{"compound": "hexagonal PtCuCo", "space_group": "P63/mmc", "method": "MACE-MPA-0 (machine-learned potential)", "remark": "without LO-TO splitting", "top zone-centre optical mode [cm-1]": 226}
{"compound": "trigonal AgLi5Cl6", "space_group": "P-3m1", "method": "PET-MAD-S 1.6 (machine-learned potential)", "remark": "without LO-TO splitting", "top zone-centre optical mode [cm-1]": 398}
{"compound": "rhombohedral AlGaP2", "space_group": "R3m", "method": "GFN1-xTB (tight binding)", "remark": "without LO-TO splitting", "top zone-centre optical mode [cm-1]": 371}
{"compound": "B4Sb2AsP", "space_group": "P-42m", "method": "PET-MAD-S 1.6 (machine-learned potential)", "remark": "without LO-TO splitting", "top zone-centre optical mode [cm-1]": 738}
{"compound": "tetragonal Mg4SiGe", "space_group": "P4/mmm", "system": "uniaxial [100] strain of +3%", "method": "PET-MAD-S 1.6+D3(BJ) (machine-learned potential)", "remark": "without LO-TO splitting", "top zone-centre optical mode [cm-1]": 346}
{"compound": "VS2", "system": "atomically thin sheet, using the WS2 cell parameters", "method": "MACE-MPA-0 (machine-learned potential)", "remark": "without LO-TO splitting", "top zone-centre optical mode [cm-1]": 372}
{"compound": "cubic Ru2Mg", "space_group": "Fd-3m", "method": "DFT-PBEsol", "remark": "without LO-TO splitting", "top zone-centre optical mode [cm-1]": 343}
{"compound": "rhombohedral GaInN2", "space_group": "R3m", "method": "DFT-PBEsol", "remark": "without LO-TO splitting", "top zone-centre optical mode [cm-1]": 647}
{"compound": "4H-ZnSe", "method": "DFT-PBE", "remark": "without LO-TO splitting", "top zone-centre optical mode [cm-1]": 226, "measured": "ZnSe (zinc blende, F-43m): highest zone-centre phonon 205 cm⁻¹ (powder, 300 K, Raman scattering)"}
{"compound": "rhombohedral Mg2SSe", "space_group": "R-3m", "system": "-1.2% (11-20) biaxial strain", "method": "PBEsol+D3(BJ)", "remark": "without LO-TO splitting", "top zone-centre optical mode [cm-1]": 367}
{"compound": "rhombohedral NbSe2", "space_group": "R-3m", "method": "PBE+D3(BJ)", "remark": "without LO-TO splitting", "top zone-centre optical mode [cm-1]": 312}
{"compound": "hexagonal MoSSe", "space_group": "P63mc", "system": "uniaxial ε_[1-100] = +1.6%, ε_⊥ = 0", "method": "PET-OMat-S+D3(BJ) (machine-learned potential)", "remark": "without LO-TO splitting", "top zone-centre optical mode [cm-1]": 436, "measured": "MoSSe (Janus 2H-type monolayer, P3m1): highest zone-centre phonon 444 cm⁻¹ (monolayer, 10 K, Raman)"}
{"compound": "trigonal HgAs2O6", "space_group": "P-31m", "method": "PET-OMat-S (machine-learned potential)", "remark": "without LO-TO splitting", "top zone-centre optical mode [cm-1]": 690}
{"compound": "trigonal Ga2In2SSe3", "space_group": "P3m1", "method": "PET-OMat-S+D3(BJ) (machine-learned potential)", "remark": "without LO-TO splitting", "top zone-centre optical mode [cm-1]": 288}
{"compound": "tetragonal SnTaSr2O6", "space_group": "P4/mmm", "method": "MACE-MPA-0 (machine-learned potential)", "remark": "without LO-TO splitting", "top zone-centre optical mode [cm-1]": 581}
{"compound": "orthorhombic GaInSTe", "space_group": "Fmmm", "method": "SevenNet-0 (machine-learned potential)", "remark": "without LO-TO splitting", "top zone-centre optical mode [cm-1]": 297}
{"compound": "cubic Cs2ClBr", "space_group": "Fm-3m", "method": "DFT (r2SCAN)", "remark": "without LO-TO splitting", "top zone-centre optical mode [cm-1]": 97}
{"compound": "rhombohedral TaBiC2", "space_group": "R3m", "method": "DFT (LDA)", "remark": "without LO-TO splitting", "top zone-centre optical mode [cm-1]": 752}
{"compound": "Mg3P2", "space_group": "Pn-3m", "method": "r²SCAN+D3(BJ)", "remark": "without LO-TO splitting", "top zone-centre optical mode [cm-1]": 398}
{"compound": "AlN", "system": "+0.8% (11-20) biaxial strain", "method": "MEAM (force field)", "remark": "without LO-TO splitting", "top zone-centre optical mode [cm-1]": 797, "measured": "AlN (F-43m): highest zone-centre phonon 646 cm⁻¹ (film, infrared spectroscopic ellipsometry)"}
{"compound": "Ag", "space_group": "R-3m", "method": "GFN1-xTB (tight binding)", "remark": "without LO-TO splitting", "top zone-centre optical mode [cm-1]": 143}
{"compound": "trigonal MoTi2CN2", "space_group": "P-3m1", "method": "MACE-MPA-0 (machine-learned potential)", "remark": "without LO-TO splitting", "top zone-centre optical mode [cm-1]": 644}
{"compound": "trigonal ZnMgSe2", "space_group": "P3m1", "system": "-0.8% (0001) biaxial strain", "method": "PET-MAD-S 1.6 (machine-learned potential)", "remark": "without LO-TO splitting", "top zone-centre optical mode [cm-1]": 299}
{"compound": "monoclinic Ti5Hf2N7", "space_group": "C2/m", "system": "ordered, space group C2/m, 52% unlike pairs", "method": "PET-OMat-S (machine-learned potential)", "remark": "without LO-TO splitting", "top zone-centre optical mode [cm-1]": 630}